crystal	symmetry	system	functional	remark	calculated E_g [eV]	observed
SiO2 (silicon(IV) oxide)	No. 198	-	PBE0@PBE	-	8.2	SiO2 (quartz, P3121): band gap 9.0 eV (approximate)
NbW2Mo	No. 6	-0.75% uniaxial strain parallel to [100]	DFT-r2SCAN	-	0.0	-
Pb2HfZrO6	No. 123	with the lattice vectors of Pb2TiZrO6	r²SCAN+rVV10	-	2.8	-
In5AlP6	No. 8	ε = +3% along [001], all other strain components zero	r²SCAN+D3(BJ)	-	1.2	-
ordered Mg0.5Zn0.5O	No. 164	+2.4% uniaxial strain parallel to [11-20]	optB86b-vdW+U	-	3.1	Mg0.5Zn0.5O (alloy): band gap 4.5 eV (film)
KYPb2O6	No. 121	-	PBE+U	-	0.0	-
ZnO (zinc monoxide)	-	-	r²SCAN+D3(BJ)	-	1.2	band gap 3.44 eV (0 K, direct)
BaSrZr2O6	No. 38	-1.5% (100) biaxial strain	HSE06@PBE	-	5.1	-
TiSiC2	No. 156	-	HSE03	-	1.5	-
Sc2AlInN4	No. 25	-	DFT-PBEsol	-	1.2	-
Zr2IrAuSn2	R3m	-	HSE06@PBE	doubtful: the k-points may have missed a band edge, or a crossing of bands	1.5	-
cubic strontium difluoride	No. 225	+1.6% (110) biaxial strain	DFT-r2SCAN	-	7.5	-
zinc blende Si0.5Ge0.5	-	[110]–[001] shear strain: +3.6%	DFT-PBE	-	0.3	Si0.5Ge0.5 (alloy, amorphous): optical gap 1.45 eV (film, hydrogenated a-Si,Ge:H, about 50 at.% Ge, glow discharge, Tauc plot)
γ-phosphorus(V) nitride	No. 44	-2.4% uniaxial strain parallel to [001]	HSE06@PBE	-	4.2	P3N5 (amorphous): optical gap 5.1 eV (film, approximate value)
B3N2P	No. 44	-1.6% uniaxial strain parallel to [100]	mBJ	-	1.4	-
wurtzite cadmium(II) sulfide	-	-	DFT-PBE	-	1.2	band gap 2.4 eV (295 K)
NaLiNb2O6	No. 146	+1.5% (11-20) biaxial strain	HSE06@PBE	-	5.0	-
HfSiC2	No. 186	-	HSE06@PBE	-	1.9	-
Na6ZnSb2	C2/m	-	RPBE	-	0.0	-
Ni8GeSi3	Imm2	-	rev-vdW-DF2	-	0.0	-
NaLiClBr	No. 160	-	GW (G0W0 from PBE)	-	7.0	-
KLaHf2O6	No. 225	under 12 GPa pressure	HSE06@PBE	-	5.1	-
ordered Hf0.5Zr0.5O2	No. 65	-	GW (G0W0 from PBE)	-	5.3	-
tetradymite-type Sb2SeTe2	R-3m	+1.6% biaxial strain in the (0001) plane	DFT (LDA)	-	0.0	unstrained Sb2SeTe2 (R-3m): band gap 0.34 eV (296 K, optical transmission)